{"compound": "Sn2ZnSr", "space_group": "P21/m", "method": "DFT-LDA", "average DOS within approximately ±0.4 eV of the Fermi level [states/eV per atom]": 0.256}
{"compound": "θ-TaN (11-20) surface", "space_group": "P-6m2", "system": "8.8 Å film", "method": "DFT (PBEsol)", "surface energy σ [J/m²]": 3.47}
{"compound": "Pt4Ta", "space_group": "C2/m", "method": "DFT (PBEsol)", "remark": "doubtful: it relaxed to a cell whose proportions differ from the given one's by over 8%", "average DOS within approximately ±0.4 eV of the Fermi level [states/eV per atom]": 0.971}
{"compound": "SnIn2CdO6", "space_group": "R3", "method": "HSE06 hybrid DFT", "calculated widest DOS gap near the Fermi level EF [eV]": 2.580, "calculated occupied-unoccupied gap [eV]": 2.580}
{"compound": "RuCaBa2O6", "space_group": "I4/m", "system": "substitutional F on the O site (F_O) (site 2 of 2), 1 in 18", "method": "r2SCAN meta-GGA", "remark": "not the ground state", "average DOS within approximately ±0.4 eV of the Fermi level [states/eV per atom]": 0.310, "spin polarisation of the electronic states near the Fermi level [%]": 98.56, "total magnetic moment per cell [μB]": 7, "largest atomic spin magnetic moment [μB]": 1.375}
{"compound": "InMo4GeC2 (11-20) surface", "space_group": "P-6m2", "system": "4.7 Å film", "method": "r2SCAN meta-GGA", "average DOS within approximately ±0.2 eV of the Fermi level [states/eV per atom]": 0.680}
{"compound": "ZnCu2Zr", "space_group": "Fm-3m", "system": "neutral Cu vacancy (V_Cu), 32-atom cell, from the pure elements", "method": "DFT (PBEsol)", "E_form [eV]": 0.91}
{"compound": "ZnCoMn2 (110) surface", "space_group": "F-43m", "system": "4.0 Å film", "method": "r2SCAN meta-GGA", "remark": "doubtful: it includes the strain energy of another functional's geometry", "surface energy σ [J/m²]": 1.20}
{"compound": "PbSnSi4CGe5", "space_group": "R3", "method": "PET-OMat-S (machine-learned potential)", "Hill shear modulus [GPa]": 35.32, "Young's modulus (Voigt–Reuss–Hill average) [GPa]": 89.64, "second-order elastic constant C11 [GPa]": 107.9, "second-order elastic constant C12 [GPa]": 38.71, "second-order elastic constant C13 [GPa]": 39.38, "second-order elastic constant C33 [GPa]": 133.8}
{"compound": "AlGaBAs3", "space_group": "Pm", "system": "substitutional S on the As site (S_As) (site 6 of 6), 1 in 24", "method": "OFR2", "remark": "doubtful: it includes the strain energy of another functional's geometry", "substitutional energy [eV]": 0.73}
{"compound": "BeCd2Hg2S5", "space_group": "P1", "method": "HSE06 hybrid DFT", "mean Hg–neighbor distance (4 nearest neighbors) [Å]": 2.563}
{"compound": "Ag2BaF8", "space_group": "I422", "system": "substitutional Zn on the Ag site (Zn_Ag), 1 in 6", "method": "TASK", "remark": "doubtful", "calculated widest DOS gap near the Fermi level EF [eV]": 1.756}
{"compound": "Sc2MnPd9", "space_group": "P4/mmm", "method": "PBEsol+DMFT", "maximum long-time d-shell magnetic moment in the paramagnetic phase [μB]": 4.105, "maximum short-time (τ = 0) d-shell moment [μB]": 4.181}
{"compound": "GaIn2P3", "space_group": "Pmn21", "system": "neutral O interstitial (O_i), 24-atom cell", "method": "r2SCAN meta-GGA", "largest displacement of a host atom [Å]": 0.478}
{"compound": "YCa3 (001) surface", "space_group": "P4/nmm", "system": "21.5 Å film", "method": "r2SCAN meta-GGA", "vacuum work function [eV]": 2.82}
{"compound": "La5GeSe4", "space_group": "I4/m", "system": "neutral La vacancy (V_La) (next to 2 Ge and 4 Se), 30-atom cell", "method": "r2SCAN meta-GGA", "average DOS within approximately ±0.4 eV of the Fermi level [states/eV per atom]": 0.418}
{"compound": "Sn2BeMgAs4 (100) surface", "space_group": "I-4", "system": "14.4 Å film", "method": "r2SCAN+D3(BJ)", "CBM depth below vacuum [eV]": 3.70}
{"compound": "W2GeSi3 (010) surface", "space_group": "Immm", "system": "4.0 Å film", "method": "DFT (PBEsol)", "average DOS within approximately ±0.2 eV of the Fermi level [states/eV per atom]": 1.068}
{"compound": "Cu8Ni", "space_group": "I4/mmm", "method": "DFT (PBEsol)", "atomic volume [Å³/atom]": 11.2}
{"compound": "InZr3", "space_group": "P63/mmc", "method": "DFT (PBEsol)", "remark": "without LO-TO splitting", "ω_max(Γ) [cm^-1]": 202}
{"compound": "Ag3Hf (100) surface", "space_group": "P4/nmm", "system": "9.6 Å film", "method": "r2SCAN+rVV10+SOC", "vacuum work function [eV]": 3.80}
{"compound": "SrMnSb2", "space_group": "P4/nmm", "system": "(100) surface, 8.7 Å film", "method": "HSE06 hybrid DFT", "remark": "not the ground state; doubtful", "vacuum work function [eV]": 3.69}
{"compound": "SnAg2SeTe2", "space_group": "Cmc21", "method": "HISS+SOC", "effective mass of electrons [m0]": 0.10}
{"compound": "SnPd5Se2", "system": "sheet", "method": "r2SCAN meta-GGA", "vacuum work function [eV]": 5.01}
{"compound": "Ga2Cu3Y", "space_group": "P63/mmc", "method": "PET-OMAD-S (machine-learned potential)", "second-order elastic constant C44 [GPa]": 37.48, "VRH Poisson's ratio": 0.335, "polycrystalline longitudinal sound velocity [km s⁻¹]": 4.392, "isotropic aggregate VS [km s⁻¹]": 2.186, "Debye temperature derived from elastic moduli [K]": 292.0}
{"compound": "Ni5Ir5La2", "space_group": "Pmmm", "system": "substitutional Ag on the Ir site (Ag_Ir) (next to 4 Ir and 4 Ni), 20% Ag", "method": "vdW-DF-C09", "average DOS within approximately ±0.4 eV of the Fermi level [states/eV per atom]": 1.053}
{"compound": "BiNa2Rb", "space_group": "Fm-3m", "method": "DFT-LDA", "remark": "doubtful: it includes the strain energy of another functional's geometry", "formation energy [eV atom⁻¹]": -0.42}
{"compound": "Zn6NiIrBa2 (10-10) surface", "space_group": "R-3m", "system": "7.6 Å film", "method": "optB88-vdW", "remark": "doubtful: it includes the strain energy of another functional's geometry", "surface energy σ [J/m²]": 1.22}
{"compound": "Y4Ba3O9", "space_group": "R3", "system": "substitutional Sb on the Y site (Sb_Y) (site 3 of 4), 1 in 8", "method": "r2SCAN meta-GGA", "calculated widest DOS gap near the Fermi level EF [eV]": 2.645, "calculated occupied-unoccupied gap [eV]": 2.645, "experiment": "undoped Y4Ba3O9 (R3): band gap 5.59 eV (powder, diffuse reflectance)"}
{"compound": "ScCaAsO", "space_group": "Pmma", "system": "substitutional S on the O site (S_O), 1 in 8", "method": "HSE06 hybrid DFT", "remark": "doubtful: it includes the strain energy of another functional's geometry", "substitutional energy [eV]": 3.45}
{"compound": "PtY2", "space_group": "Pnma", "system": "substitutional Pd on the Pt site (Pd_Pt), 1 in 8", "method": "r2SCAN+SOC", "remark": "doubtful: it includes the strain energy of another functional's geometry", "substitutional energy [eV]": 1.08}
{"compound": "NbTa2Te4", "space_group": "Pm", "method": "r2SCAN meta-GGA", "formation energy [eV atom⁻¹]": -0.42}